According to GGA-PBEsol, α-Na<sub>3</sub>SbS<sub>4</sub> has a computed band gap E<sub>g</sub> of 1.85 eV.

At the GGA-PBEsol level, cubic Cd<sub>4</sub>As<sub>2</sub>I<sub>3</sub> [Pa-3] shows a ΔH<sub>f</sub> of -0.32 eV/atom.

At the AM05 level, hexagonal In<sub>2</sub>BP<sub>3</sub>O<sub>12</sub> [P6<sub>3</sub>/m] shows a computed minimum vertical gap between the valence and conduction bands of 4.13 eV.

According to revPBE, tetragonal ThOS [P4/nmm] has a volume of 18.2 Å³ per atom. Experimentally, it has a volume of 17.66 Å³/atom (diffraction).

According to G0W0 from PBE, Li3N [P6/mmm] (on the r2SCAN structure) has a computed minimum vertical gap between the valence and conduction bands of 2.27 eV.

According to optB86b-vdW, orthorhombic BeSiN<sub>2</sub> [Pna2<sub>1</sub>] has a compression modulus of 225 GPa.

According to vdW-DF-cx, triclinic Ba<sub>6</sub>Al<sub>4</sub>(B<sub>6</sub>O<sub>13</sub>)(B<sub>6</sub>O<sub>14</sub>)(BO<sub>3</sub>)<sub>2</sub> [P-1] has a volume of 12.5 Å³ per atom. Experimentally, Ba6Al4(B6O13)(B6O14)(BO3)2 (P-1) has a volume of 12.44 Å³/atom (290 K, diffraction).

At the SCAN level, K3CdB5O10 [P21/c] shows a ΔH<sub>f</sub> of -2.43 eV/atom.